Within GFN1-xTB (tight binding), tetragonal Si3GeSn2 in I-4m2 (under 1 GPa pressure) (remark: without LO-TO splitting) is found to have a top zone-centre optical mode of 377 1/cm.
MoSi2-type AlAu2 in I4/mmm was studied in revPBE (remark: without LO-TO splitting), where its top zone-centre optical mode equals 192 1/cm.
trigonal Ru6CN2 in P312 was studied in SevenNet-0 (machine-learned potential) (remark: doubtful: it relaxed to a cell whose proportions differ from the given one's by over 8%; without LO-TO splitting), where its top zone-centre optical mode equals 321 1/cm.
tetragonal HfTiSe4 in I41/amd was studied in MACE-MPA-0+D3(BJ) (machine-learned potential) (remark: without LO-TO splitting), where its top zone-centre optical mode equals 296 1/cm.
rhombohedral InScO3 in R3 was studied in DFT (PBE) (remark: without LO-TO splitting), where its top zone-centre optical mode equals 589 1/cm.
Within PET-OMAD-S (machine-learned potential), trigonal NbSi2C2Sn in P3m1 (remark: without LO-TO splitting) is found to have a top zone-centre optical mode of 875 1/cm.
tetragonal W2PtAl5 in P4/mmm was studied in MACE-MPA-0 (machine-learned potential) (remark: without LO-TO splitting), where its top zone-centre optical mode equals 322 1/cm.
monoclinic CuSnO3 in C2/m was studied in MACE-MPA-0 (machine-learned potential) (remark: without LO-TO splitting), where its top zone-centre optical mode equals 628 1/cm.
Within SevenNet-0 (machine-learned potential), monoclinic CuZn2CdO4 in Pm (remark: without LO-TO splitting) is found to have a top zone-centre optical mode of 499 1/cm.
Within PET-OMat-S (machine-learned potential), tetragonal VTaC2 in I41/amd (remark: without LO-TO splitting) is found to have a top zone-centre optical mode of 654 1/cm.
rhombohedral ZnSiO3 in R32 was studied in rigid-ion Morse (force field) (remark: without LO-TO splitting), where its top zone-centre optical mode equals 920 1/cm.
Within PET-OMat-S (machine-learned potential), wurtzite CdO in P63mc (+1% biaxial strain in the (11-20) plane) (remark: without LO-TO splitting) is found to have a top zone-centre optical mode of 425 1/cm. In the lab, unstrained CdO (rocksalt, Fm-3m) shows a highest zone-centre phonon of 262 cm⁻¹ (infrared measurements).